Calculated properties

MEAM (force field) gives cubic titanium carbide (uniaxially strained by +1% along [110]) a ΔE vs. the undeformed cell of 1.175 meV per atom and a uniaxial stress (+ tensile, − compressive) of 3.457 GPa.

PET-MAD-S 1.6 (machine-learned potential) predicts that CdZn<sub>2</sub>S<sub>3</sub> in I-4m2, no. 119 (under biaxial strain of +3% in the (001) plane) has a Tr(κ<sub>L</sub>)/3 at 300 K of 11.59 W/m-K, a 300 K lattice thermal conductivity (LTC) transverse to the c axis of 12.63 W/m-K and an orientation-averaged phonon thermal conductivity at 300 K for isotopically pure material of 12.20 W/m-K.

SevenNet-0+D3(BJ) (machine-learned potential) gives BaAs<sub>2</sub>O<sub>4</sub> in R-3m, no. 166 an atomic volume of 17.4 Å³ per atom.

HSE12 predicts that bismuth indate in Pnma, no. 62 has a computed band gap of 4.06 eV.

HSE12 gives ordered AgAlS<sub>0.5</sub>Se<sub>1.5</sub> in C2, no. 5 (under uniaxial strain of +3.6% in the [100] direction, other dimensions fixed) a computed minimum direct band gap of 2.679 eV.

rVV10 predicts that ordered Zr<sub>2</sub>PSe<sub>1.5</sub>S<sub>0.5</sub> in Pm, no. 6 (uniaxially strained by -2.25% along [100]) (remark: doubtful) has a near-Fermi-level density of states (DOS, window half-width ≈ 0.2 eV) of 0.362 states/eV per atom.

hybrid DFT (HSE06) gives Rb2I2Br3Cl in R3m (remark: doubtful: it includes the strain energy of another functional's geometry) a mixing energy relative to RbIBr<sub>2</sub> and RbICl<sub>2</sub> in the R-3m structure of 2.363 meV per atom.

rSCAN gives K2NaTlI4 in P2/m (remark: doubtful: it includes the strain energy of another functional's geometry) a formation energy from the elements of -1.49 eV per atom.

WC predicts that ordered PdGe<sub>0.5</sub>Si<sub>0.5</sub> in P4mm, no. 99 has a near-Fermi-level density of states (DOS, window half-width ≈ 0.2 eV) of 0.254 states/eV per atom.

GFN1-xTB (tight binding) gives Si3C in R3m an atomic volume of 16.3 Å³ per atom.

DFT (PBEsol) predicts that WRh<sub>4</sub>Al<sub>3</sub> in P4/mmm, no. 123 has a near-Fermi-level density of states (DOS, window half-width ≈ 0.2 eV) of 0.335 states/eV per atom, a G<sub>VRH</sub> of 129.5 GPa, an E<sub>Hill</sub> of 328.9 GPa, an elastic constant C<sub>11</sub> of 422.8 GPa, an elastic constant C<sub>12</sub> of 128.9 GPa and an elastic constant C<sub>13</sub> of 174.4 GPa.

DFT (LDA) predicts that Ga<sub>5</sub>NP<sub>4</sub> in Imm2, no. 44 has a computed minimum direct band gap of 0.275 eV.

DFT (r2SCAN) gives GaAl<sub>5</sub>N<sub>6</sub> in P3m1, no. 156 (uniaxially strained by -2% along [0001]) a mean ε<sub>trans</sub> of 0.326 %.

DFT (r2SCAN) predicts that ordered BaHf<sub>0.5</sub>Zr<sub>0.5</sub>P<sub>2</sub> in P2/m, no. 10 has a Debye temperature derived from elastic moduli of 330.1 K.

DFT (r2SCAN) predicts that HP3-silicon disulfide (uniaxially strained by +1.5% along [110]) has a computed band gap of 3.60 eV.

rMS-RPBEl gives PtZn2 in I4/mmm a near-Fermi-level density of states (DOS, window half-width ≈ 0.2 eV) of 0.382 states/eV per atom and an avg. Fermi velocity v<sub>F</sub> of 6.844 10⁵ m/s.

GFN1-xTB (tight binding) gives Ge<sub>2</sub>Si<sub>2</sub>C in R3m, no. 160 (under biaxial strain of +2.4% in the (0001) plane) a computed band gap of 0.00 eV.

DFT (r2SCAN) gives Zr<sub>4</sub>ZnSiC<sub>2</sub> in P-6m2, no. 187 a formation energy from the elements of -0.75 eV per atom.

As measured, unstrained Ti2CSi (P63/mmc) has a = 3.047, c = 12.804 Å (powder XRD). DFT (r2SCAN) gives Ti<sub>2</sub>CSi MAX phase (under biaxial strain of +0.5% in the (0001) plane) a unit-cell edge length a of 3.063 angstrom, a unit-cell edge length c of 12.75 angstrom, a density of 4.355 g cm⁻³, a nearest-neighbor distance averaged over all atoms of 2.261 angstrom, a minimum first-shell distance around Si of 2.682 angstrom and a longest center-to-vertex distance in the Si coordination polyhedron of 2.682 angstrom.

hybrid DFT (HSE06) gives ordered Cs<sub>0.5</sub>Na<sub>0.5</sub>AgSe in P-3m1, no. 164 a density of 5.394 g cm⁻³, a nearest-neighbor distance averaged over all atoms of 2.908 angstrom, a unit-cell edge length a of 4.577 angstrom, a unit-cell edge length c of 8.984 angstrom and an average distance from the Cs site to its 12 nearest neighbors of 3.815 angstrom.

r2SCAN+rVV10 gives La<sub>2</sub>Ru<sub>2</sub>Zn in Immm, no. 71 a formation energy from the elements of -0.26 eV per atom.

DFT (PBEsol) predicts that K<sub>2</sub>Li<sub>4</sub>BiSb in Pmm2, no. 25 (under uniaxial strain of -2.25% in the [001] direction, other dimensions fixed) (remark: without LO-TO splitting) has a top zone-centre optical mode of 389 cm-1.

hybrid DFT (HSE06) gives ordered Mg<sub>0.4</sub>Cd<sub>0.6</sub>S in I-4m2, no. 119 (lattice fixed to that of Mg<sub>2</sub>Cd<sub>3</sub>Se<sub>5</sub>) a computed minimum direct band gap of 2.461 eV.

MACE-MPA-0 (machine-learned potential) gives RuAgO<sub>4</sub> in I-4, no. 82 a lowest optical phonon frequency at Γ (imaginary shown as negative) of 57.26 cm-1.